Within DFT (PBEsol), In2Ga5PSb6 (space group R3m) (+1.2% uniaxial strain along [0001]) is found to have an atomic volume of 29.2 A^3/atom. AlB2-type molybdenum diboride (-3% (11-20) biaxial strain) was studied in WC, where its atomic volume equals 8.3 A^3/atom. As measured, unstrained MoB2 (P6/mmm) has a volume of 8.14 Å³/atom (diffraction). Na2PtC6N6 (space group P-31m) (+1.5% biaxial strain in the (0001) plane) was studied in DFT (PBEsol), where its atomic volume equals 17.3 A^3/atom. Within SevenNet-l3i5 (machine-learned potential), ordered Ta$_{0.5}$Nb$_{0.5}$Zn$_3$ (space group P4/mmm, tetragonal) is found to have an atomic volume of 15.3 A^3/atom. Within DFT (r2SCAN), Pd8SbP2 (space group C2/m) (+1.5% biaxial strain in the (100) plane) is found to have an atomic volume of 15.6 A^3/atom. Within SevenNet-0 (machine-learned potential), LaCN$_2$F (space group Cmcm, orthorhombic) is found to have an atomic volume of 13.5 A^3/atom. BaB$_2$PbO$_6$ (space group R-3, rhombohedral) was studied in r²SCAN+D3(BJ), where its atomic volume equals 13.6 A^3/atom. Ta$_3$W$_{13}$ (space group Amm2, orthorhombic) (at p = 5 GPa) was studied in PET-OMAD-S (machine-learned potential), where its atomic volume equals 15.7 A^3/atom.